First-principles data

## Cs2NaInH6 in Fm-3m, under an applied pressure of 1.5 GPa
PBEsol results
lowest Γ-point phonon frequency excluding acoustic modes (imaginary reported as negative): 81.60 cm⁻¹
mean clamped-ion dielectric constant: 4.257
directionally averaged long-wavelength refractive index: 2.063
refractive index difference n_e − n_o: 0.000

## Mo3S2SeTe3 in Cm, under an applied pressure of 6 GPa
rVV10 results
lowest Γ-point phonon frequency excluding acoustic modes (imaginary reported as negative): 79.49 cm⁻¹

## Y4AgAl3 in I4/mmm
r²SCAN+D3(BJ)-ATM results
average DOS within approximately ±0.2 eV of the Fermi level: 0.524 states/eV per atom

## RbClF in I4/mmm
AFQMC results
energy of cohesion: 2.989 eV per atom

## NaCeS2 in R-3m, on the lattice of NaCeSe2
r2SCAN results
calculated energy gap: 0.00 eV

## L12 CrNi3, ε_[001] = -1%, uniaxial
MS-PBEl results
magnetic moment: 0.55 μB/atom

## Sc4GeO8 in C2/m
r2SCAN results
frequency of the highest optical mode at Γ in the computed cell: 717.9 cm⁻¹

## BaAgI2Br in C2
PBEsol results
calculated E_g^dir: 2.615 eV

## Sr2AuP in R3m, same cell size and shape as Ba2AuP
GW (G0W0@r²SCAN) results
calculated energy gap: 1.56 eV

## Sr2ZnO2ClBr in I4mm
PBEsol+D3 results
electron effective mass: 0.35 m_0

## Ca2NiSbO6 in Fm-3m
BLYP results
remark: doubtful: the average over energy may be far from the value at the Fermi level itself, and can even change the other way
average DOS within approximately ±0.4 eV of the Fermi level: 0.185 states/eV per atom

## CdNbPd2 in P4/mmm
vdW-DF-C09 results
average DOS within approximately ±0.2 eV of the Fermi level: 0.491 states/eV per atom
mean Fermi speed: 5.320 10⁵ m/s

## MoTe2 in P-6m2, ε_biax = +3% in the (0001) plane
LDA results
cell volume per atom: 28.1 Å^3/atom
experiment: unstrained MoTe2 (P63/mmc): volume 24.96 Å³/atom (diffraction)

## D022 TaNi3 in I4/mmm, -3.6% biaxial strain in the (001) plane
HSE06 results
calculated energy gap: 0.00 eV

## GePb2C2Sn in P3m1
r2SCAN results
remark: without LO-TO splitting
ω_max(Γ): 610 cm⁻¹

## MgBi2O6 in P-31m
r2SCAN results
electron effective mass: 0.22 m_0

## MgS in P42/mnm
PBEsol results
mean clamped-ion dielectric constant: 3.970
directionally averaged long-wavelength refractive index: 1.993
refractive index difference n_e − n_o: -0.004
experiment: MgS (halite structure, Fm-3m): refractive index 2.27 (at 589 nm); MgS (rock-salt, Fm-3m): electronic permittivity 5.11

## ScSnTe in P4/nmm, -1% biaxial strain in the (001) plane
LDA results
lowest Γ-point phonon frequency excluding acoustic modes (imaginary reported as negative): 31.60 cm⁻¹

## CoPdSi2 in Pmc21
r2SCAN results
E_f: -0.48 eV per atom

## CsKPdC2 in P3m1
EV93 results
remark: doubtful
harmonic mean of the directional hole effective masses: 0.715 m_0

## Ca2AuGa in Fm-3m
WC results
lowest Γ-point phonon frequency excluding acoustic modes (imaginary reported as negative): 71.05 cm⁻¹

## GaAsSiTe in P3m1
rev-vdW-DF2 results
remark: without LO-TO splitting
ω_max(Γ): 415 cm⁻¹

## NiMoO3 in R-3, +2% biaxial strain in the (0001) plane
r²SCAN+rVV10 results
magnetic moment: 0.20 μB/atom

## SnGe5C2 in Cmm2, under an applied pressure of 8 GPa
PBEsol results
length of lattice vector a: 6.487 Å
cell parameter along the b axis: 7.671 Å
lattice parameter c: 5.292 Å
density: 6.380 g cm⁻³
mean nearest-neighbour distance: 2.112 Å
minimum distance from Ge to its nearest neighbors: 1.976 Å

## Ag2GeTe2S in Cmc21
evGW0@r²SCAN results
calculated E_g^dir: 0.861 eV

## NbCu in P4/mmm
PBEsol results
directionally averaged resistivity–mean free path product: 5.642 10⁻¹⁶ Ω m²
in-plane ρ_0 × λ (⊥ c): 4.535 10⁻¹⁶ Ω m²
product of resistivity and electron mean free path along the c direction: 11.03 10⁻¹⁶ Ω m²
Voigt-Reuss-Hill Poisson ratio ν_VRH: 0.350
longitudinal wave speed c_L in a polycrystal: 5.405 km/s
shear sound speed (polycrystalline): 2.595 km/s

## KAuC2 in P4/mmm
PBEsol results
static relative permittivity: 8.1

## Pt2NiCuAl2 in R3m, +6.75% shear deformation between [1-100] and [11-20]
PBEsol+DMFT results
largest lasting magnetic moment of any d shell in the paramagnetic regime: 0.288 Bohr magnetons
largest instantaneous d-shell magnetic moment: 1.031 Bohr magnetons
quasiparticle mass enhancement 1/Z: 1.588

## Cs2KRbAu2P2 in Pm, at 2 GPa
HSE06 results
cell volume per atom: 30.4 Å^3/atom

## KLiNb2O6 in R3
HISS results
remark: doubtful: the cell and its end members may not have kept one structure
E_mix (ref. LiNbO3 and KNbO3, both R3c): 53.23 meV atom⁻¹

## LiCa2PO in P4/mmm
TASK results
electron effective mass: 0.30 m_0

## Cs2AgSb in Cmcm
PET-OMat-S+D3(BJ) (machine-learned potential) results
shear modulus (VRH average): 7.78 GPa
Young's modulus (Voigt–Reuss–Hill average): 19.93 GPa
frequency of the highest optical mode at Γ in the computed cell: 184.7 cm⁻¹
Voigt-Reuss-Hill Poisson ratio ν_VRH: 0.280
longitudinal wave speed c_L in a polycrystal: 2.255 km/s
shear sound speed (polycrystalline): 1.246 km/s